Calculated properties

Task: estimate the HISS result for Ge3Sn3Se2Te4 (C2/m).
Answer: V/N 28.5 Å³ per atom

Task: estimate the HSE06 result for Mg3Hg2Te5 (R3m) (at 2 GPa).
Answer: relative volume variation -4.598 %

Q: What does PBEsol give for Zn5Se4Te (I-4m2)?
A: The lowest zone-center optical phonon frequency (negative if imaginary) is 45.87 cm⁻¹.

Task: estimate the HSE06 result for In4P2NSb (P3m1).
Answer: lowest zone-center optical phonon frequency (negative if imaginary) 32.23 cm⁻¹

Task: estimate the LDA result for SrCu2Se2 (P-3m1).
Answer: lowest zone-center optical phonon frequency (negative if imaginary) 41.60 cm⁻¹

Q: What does PBEsol give for Al4Sb3As (R-3m) (at 1.5 GPa)?
A: The V/N is 21.3 Å³ per atom.

Q: What does PBEsol give for NaLa2TaS4O2 (P1) (remark: doubtful)?
A: The hole effective mass mh* harmonically averaged over directions is 0.698 m_e.

Q: What does PBEsol give for Ca2SrTi2O7 (I4/mmm)?
A: The elastic modulus C13 is 98.73 GPa, the elastic modulus C33 is 293.9 GPa, the elastic modulus C44 is 89.65 GPa, the Poisson's ratio (Voigt–Reuss–Hill average) is 0.254, the longitudinal wave velocity of the polycrystalline aggregate is 8.206 km/s and the transverse elastic wave velocity in the polycrystal is 4.715 km/s.

Task: estimate the r2SCAN result for Cu5AuAs2 (I4/mmm).
Answer: electron effective mass m* 0.32 m_e

Task: estimate the HSE06 result for K2NaZnF6 (Fm-3m).
Answer: calculated band gap 0.00 eV

Task: estimate the PET-OMAD-S+D3(BJ) (machine-learned potential) result for orthorhombic calcium titanium oxide (Pnma).
Answer: V/N 10.8 Å³ per atom
In the lab, it shows a volume of 11.17 Å³/atom (diffraction).

Task: estimate the MACE-MPA-0 (machine-learned potential) result for HfCo2Cu (P4/mmm).
Answer: elastic modulus C44 109.8 GPa, Poisson's ratio (Voigt–Reuss–Hill average) 0.299, longitudinal wave velocity of the polycrystalline aggregate 5.083 km/s, transverse elastic wave velocity in the polycrystal 2.723 km/s and Debye temperature from elastic constants 383.2 K

Task: estimate the HSE06 result for HfAgCu4 (F-43m).
Answer: V/N 14.1 Å³ per atom

Q: What does HSE06 give for RbAgSnCl6 (P312)?
A: The lowest zone-center optical phonon frequency (negative if imaginary) is 23.45 cm⁻¹.

Q: What does HSE06+D3 give for silicon diselenide (SiSe2) (Ibam)?
A: The calculated band gap is 2.94 eV.
Experiment gives SiSe2 (phase not stated) a band gap of 2.4 eV.

Task: estimate the revTPSS result for tetragonal strontium hafnate (biaxially strained by -0.75% in the (110) plane).
Answer: calculated band gap 4.18 eV
In the lab, unstrained SrHfO3 (cubic perovskite, Pm-3m) shows a band gap of 6.1 eV.

Q: What does PBEsol give for Rb2ZnO2 (I4/mmm)?
A: The lowest zone-center optical phonon frequency (negative if imaginary) is 60.88 cm⁻¹, the orientationally averaged electronic relative permittivity εr,∞ is 2.975, the Tr(κL)/3 at room temperature is 2.060 W/(m K), the κL perpendicular to c at room temperature is 1.800 W/(m K), the lattice thermal conductivity in the c direction at room temperature is 2.581 W/(m K) and the direction-averaged lattice contribution to the thermal conductivity at room temperature with every element isotopically pure is 2.071 W/(m K).

Q: What does LDA give for NaPbIrH6 (P3m1)?
A: The electron effective mass m* is 0.65 m_e.

Q: What does PET-OMat-S (machine-learned potential) give for anatase-type zirconium oxide (biaxially strained by +1.2% in the (110) plane)?
A: The V/N is 14.7 Å³ per atom.
Experiment gives unstrained ZrO2 (P21/c) a volume of 11.88 Å³/atom (diffraction).

Task: estimate the PBEsol result for MgHfSiO5 (Cc) (at 8 GPa) (remark: without LO-TO splitting).
Answer: highest Γ-point phonon frequency 1015 cm⁻¹

Q: What does GFN1-xTB (tight binding) give for δ′-Ti2N (I41/amd) (+2% biaxial strain in the (001) plane) (remark: without LO-TO splitting)?
A: The highest Γ-point phonon frequency is 334 cm⁻¹.

Q: What does PBEsol give for Pd5Ag3 (Cmmm) (+1.6% [010] uniaxial strain) (remark: without LO-TO splitting)?
A: The highest Γ-point phonon frequency is 212 cm⁻¹.

Task: estimate the PBEsol result for InGaS2Se (Cm).
Answer: Debye temperature from elastic constants 210.0 K

Task: estimate the r2SCAN+D3(BJ) result for Li2ScYSe4 (P2/m) (remark: doubtful).
Answer: electron effective mass m* 0.56 m_e